Computed values

[PET-OMat-S (machine-learned potential)] AlMnNiRh [Pmmm]: atomic volume = 13.1 Å³ per atom
[GAM] CrFeH [Pmma], +1.5% biaxial strain in the (100) plane: atomic volume = 8.0 Å³ per atom
[DFT (PBEsol)] MgNaSb [P4/nmm], +2% uniaxial strain along [110]: atomic volume = 27.2 Å³ per atom [measured: unstrained MgNaSb (P4/nmm): volume 27.57 Å³/atom (diffraction)]
[r2SCAN meta-GGA] Hf3PtS4Te4 [R3m]: atomic volume = 26.9 Å³ per atom
[DFT (PBEsol)] distrontium iridium tetroxide [I4/mmm]: atomic volume = 13.6 Å³ per atom [measured: Sr2IrO4 (I41/acd): volume 13.89 Å³/atom (diffraction)]
[DFT (PBEsol)] Pb3S2Te [C2/m], C2/m order: atomic volume = 28.2 Å³ per atom
[MACE-MPA-0 (machine-learned potential)] Li3Mg [I4/mmm]: atomic volume = 20.1 Å³ per atom
[DFT (PBEsol)] Y3Cu2Au [P4/mmm]: atomic volume = 20.9 Å³ per atom